DFT results

r2SCAN run on ordered MgS0.5Te0.5 (P4/mmm), at 8 GPa finished: a-axis length = 3.844 Å, c-axis length = 5.399 Å, density = 4.335 g/cm^3, mean nearest-neighbor separation = 2.699 Å, shortest Te–neighbor distance in the first coordination shell = 2.699 Å, longest Te–X distance (X = first-shell neighbor) = 2.718 Å
PBE run on W2AlLiO8 (P2) finished: a-axis length = 4.588 Å, length of lattice vector b = 5.655 Å, c-axis length = 4.899 Å, density = 6.920 g/cm^3, mean nearest-neighbor separation = 1.874 Å, conventional-cell β = 90.26 °
PBE run on rhombohedral perovskite MnLaO3 finished: a-axis length = 5.605 Å, c-axis length = 13.44 Å, density = 6.592 g/cm^3, mean nearest-neighbor separation = 2.088 Å [measured: a = 5.531, c = 13.363 Å (diffraction), density = 6.785 g/cm³ (trigonal R-3c, polycrystal, XRD Rietveld)]
PBEsol run on Ni12Fe3Mn (P4/mmm) finished: a-axis length = 3.495 Å, c-axis length = 13.97 Å, density = 9.014 g/cm^3, mean nearest-neighbor separation = 2.459 Å, shortest Ni–neighbor distance in the first coordination shell = 2.449 Å, longest Ni–X distance (X = first-shell neighbor) = 2.496 Å
r2SCAN+D3(BJ) run on Si2O3H2 (R-3), +1.2% uniaxial strain along [0001] finished: a-axis length = 8.833 Å, c-axis length = 14.94 Å, density = 2.095 g/cm^3, mean nearest-neighbor separation = 1.526 Å, shortest Si–neighbor distance in the first coordination shell = 1.452 Å, longest Si–X distance (X = first-shell neighbor) = 1.625 Å [measured: unstrained Si2O3H2 (R-3): density = 1.88 g/cm³ (293 K); unstrained Si2O3H2 (R-3): a = 9.047, c = 15.162 Å (100 K, diffraction)]
PBE run on PrRhCoTl4 (Pnma) finished: a-axis length = 19.10 Å, length of lattice vector b = 4.537 Å, c-axis length = 7.345 Å
PBEsol run on Sn4CuAu3 (P-3m1) finished: a-axis length = 4.282 Å, c-axis length = 10.76 Å, density = 10.97 g/cm^3, mean nearest-neighbor separation = 2.712 Å
r2SCAN run on BiAgLi2 (F-43m) finished: a-axis length = 6.781 Å, density = 7.046 g/cm^3, mean nearest-neighbor separation = 2.936 Å, shortest Ag–neighbor distance in the first coordination shell = 2.936 Å, longest Ag–X distance (X = first-shell neighbor) = 2.936 Å [measured: a = 6.736 Å (diffraction)]
PBE run on cubic Laves phase Co2Hf, spins ferromagnetic finished: a-axis length = 6.867 Å, density = 12.16 g/cm^3, mean nearest-neighbor separation = 2.567 Å [measured: Co2Hf (C15, Fd-3m): a = 6.896 Å (298 K)]
PBE run on MnP-type PdGe, +0.5% uniaxial strain along [100] finished: a-axis length = 5.863 Å, length of lattice vector b = 3.567 Å, c-axis length = 6.333 Å, density = 8.978 g/cm^3, mean nearest-neighbor separation = 2.520 Å, shortest Ge–neighbor distance in the first coordination shell = 2.520 Å [measured: PdGe (Pnma): a = 5.782, b = 3.481, c = 6.259 Å (on the paper's own axes)]
LDA run on Co2RuSi6 (P-3m1) finished: a-axis length = 3.747 Å, c-axis length = 9.584 Å, density = 5.521 g/cm^3, mean nearest-neighbor separation = 2.271 Å
PBEsol run on corundum-type In2O3 (R-3c), +2% biaxial strain in the (11-20) plane finished: a-axis length = 5.576 Å, c-axis length = 14.84 Å, density = 7.063 g/cm^3, mean nearest-neighbor separation = 2.137 Å, shortest In–neighbor distance in the first coordination shell = 2.131 Å, longest In–X distance (X = first-shell neighbor) = 2.296 Å [measured: unstrained In2O3 (corundum type, R-3c): density = 7.31 g/cm³ (calculated from cell); unstrained In2O3 (α, corundum, R-3c): a = 5.487, c = 14.51 Å]